compound  symmetry  system  theory  remark  result  lab value
Fe1 Se1  -  2D sheet, -2% uniaxial strain along a shortest lattice vector  MACE-MPA-0 (machine-learned potential)  without LO-TO splitting  highest phonon wavenumber at q = 0 (without LO–TO splitting) 281 cm-1  -
Fe3 Pb1 Sn1  No. 166  -  PBE  doubtful  spin polarization P close to the Fermi level -3.42 %  -
Ru2 Ti1 W1  No. 123  -1.5% biaxial strain in the (001) plane  r²SCAN  -  lattice parameter along the a axis 2.933 angstrom; lattice parameter c 6.699 angstrom; crystal density 12.50 g/cc; average nearest-neighbor distance 2.632 angstrom; minimum first-shell coordination distance d_min of Ru 2.596 angstrom; maximum first-shell Ru–neighbour separation r_max 3.124 angstrom  -
Mo2 Se1 Te3  No. 156  +1.5% uniaxial strain along [11-20], other dimensions held  LDA  -  calculated electronic band gap 0.45 eV  -
simple cubic Si  -  -  LDA  -  atomic volume 15.6 A^3/atom  Si (Fd-3m): volume 20.02 Å³/atom (diffraction)
Sb1 Ta1  No. 194  -  PBE  -  atomic volume 23.1 A^3/atom  -
Hf2Ta  P3m1  -  PBEsol  -  density of states within about 0.4 eV of the Fermi energy 1.280 states/eV per atom  -
Cu1 Ni1  No. 59  -0.75% biaxial strain in the (001) plane  MEAM (force field)  -  atomic volume 11.3 A^3/atom  -
Al1 Ga1 Ni1 Ru1  No. 99  -1% biaxial strain in the (001) plane  PET-OMAD-S (machine-learned potential)  -  E(ε) − E(0) 2.507 meV atom⁻¹; mean in-plane stress σ_∥ (positive = tensile) -3.201 GPa  -
NiAs-type FeO  -  -  PBE  not the ground state  atomic volume 9.9 A^3/atom  FeO (R-3m): volume 10.04 Å³/atom (12 K, diffraction)
Cd1 Pb2 Sn3 Te6  No. 123  -  PBE  -  atomic volume 33.4 A^3/atom  -
As4 Li5 Ni3 O16  No. 6  -  r²SCAN  -  net magnetic moment μ 0.18 μB/atom  -